How well do first-principles methods describe ludlamite (Fe3(PO4)2·4H2O)?

Néel temperature: calculated: r2SCAN+U 11 K | expt.: 15.3 K
Density: calculated: DFT-HSE06 3.129 g/cm³; r2SCAN+U 3.17 g/cm³ | expt.: 3.19 g/cm³ (ludlamite); 3.21 g/cm³ (ludlamite, calculated from X-ray cell); 3.12 g/cm³ (ludlamite, specific gravity)
Volume: calculated: DFT-r2SCAN 8.938 Å³/atom; r2SCAN+rVV10 8.779 Å³/atom; r2SCAN+U 8.99 Å³/atom; CHGNet 0.3.0 (machine-learned potential) 9.324 Å³/atom; DFT-HSE06 9.119 Å³/atom; DFT-PBEsol 8.761 Å³/atom | expt.: 8.92 Å³/atom (4 K, diffraction)